BaYNiF7 [C2/c] / PBE+U / V/N 14.6 Å³ per atom
Ge1 N8 Si4 Sn1 [#6], biaxially strained by -1.5% in the (001) plane / DFT (PBE) / electron effective mass m* 0.48 m_0
Mo1 Nb3 W4 [#35], biaxially strained by +2% in the (001) plane / DFT (PBE) / V/N 17.1 Å³ per atom
Ba1 Ca1 O6 Zr2 [#123] / DFT (PBEsol) (remark: doubtful) / orientationally averaged effective hole mass (harmonic average) 1.203 m_0
Al1 Ga2 N3 [#71] / r²SCAN+D3(BJ) / theoretical band gap 1.92 eV; vs experimental value: Al1 Ga2 N3 (alloy, P63mc): band gap 4.09 eV (film, photoluminescence peak)
Cr1 Mn1 S4 [#65] / DFT (PBEsol) (remark: not the ground state; doubtful: it includes the strain energy of another functional's geometry) / formation enthalpy -0.45 eV atom⁻¹
B1 SrO / r²SCAN+D3(BJ) / K_0 96 GPa; vs experimental value: bulk modulus 89.28 GPa (298 K, isothermal)
La2MnNiO6 [Fm-3m] / PET-OMat-S (machine-learned potential) / V/N 11.8 Å³ per atom
Ir1 O4 Ti1 [#65], ε_[001] = +0.5%, uniaxial / DFT-LDA / DOS within ~0.2 eV of E_F 0.350 states/eV per atom / strain energy 0.348 meV per atom / stress along the uniaxial loading direction (positive for tension) 2.089 GPa
Al1 Cu1 [#187] / DFT (PBEsol) / V/N 13.3 Å³ per atom; vs experimental value: Al1 Cu1 (C2/m): volume 14.03 Å³/atom (diffraction)
In1 N6 Sc4 Y1 [#12], biaxially strained by +2.4% in the (001) plane / LAK / theoretical minimum direct band gap 1.968 eV
S2 Zr1 [#137] / GFN1-xTB (tight binding) / energy per atom referenced to the Fm3̄m structure -31.02 meV per atom
Al1 Ga1 In2 S6 [#146] / TASK / theoretical band gap 1.98 eV
Ge2 Se3 Sn2 Te1 [#6], biaxially strained by -1.5% in the (001) plane / DFT (PBE) / theoretical band gap 0.21 eV
Mo1 Pt4 Si6 Ta1 [#6], ε = +1.6% along [001], all other strain components zero / MACE-MPA-0 (machine-learned potential) / strain energy 3.761 meV per atom / stress along the uniaxial loading direction (positive for tension) 4.918 GPa
Ag2 Na1 [#227], under an applied pressure of 2.5 GPa / PET-OMat-S (machine-learned potential) / V/N 20.5 Å³ per atom; vs experimental value: Ag2 Na1 (Fd-3m) at ambient pressure: volume 20.72 Å³/atom (diffraction)
2H-SiC [P63mc], -1.2% biaxial strain in the (10-10) plane / DFT (PBE) / electron effective mass m* 0.36 m_0; vs experimental value: unstrained SiC (alpha, wurtzite, P63mc): electron mass 0.6 m_e (300 K)
tetragonal SrC₂ [#139] / DFT (PBE) / calculated density 3.194 g/cm^3 / nearest-neighbor distance averaged over all atoms 1.767 Å / a-axis lattice constant 4.128 Å / c-axis lattice parameter 6.813 Å / average nearest-neighbor distance at the 10-coordinate Sr site 2.944 Å; vs experimental value: density 3.2 g/cm³ (tetragonal), a = 4.12, c = 6.69 Å (C11)
Cl6 Lu1 Y1, atomically thin sheet, +3% in-plane biaxial strain / r2SCAN meta-GGA / strain energy 7.764 meV per atom / mean normal membrane stress (tension positive) 0.793 N/m
ordered KCl₀.₅Br₀.₅ [#166], biaxially strained by +2.25% in the (0001) plane / PET-OMat-S (machine-learned potential) / V/N 35.9 Å³ per atom
Br2 N2 Sr2 Ti1 [#139], under an applied pressure of 5 GPa / DFT (PBE) / theoretical band gap 0.20 eV
ordered Ge₀.₅Si₀.₅O₂ [#65], [001]–[010] shear strain: +3% / DFT (PBE) (remark: without LO-TO splitting) / top zone-centre optical mode 847 cm⁻¹
As1 F1 Pb2 [#59] / rev-vdW-DF2 / formation enthalpy -0.84 eV atom⁻¹
Cd3 S1 Te2 [#119], biaxially strained by +1% in the (100) plane / DFT (PBE) / strain energy 1.195 meV per atom / mean in-plane stress σ_∥ (positive = tensile) 0.671 GPa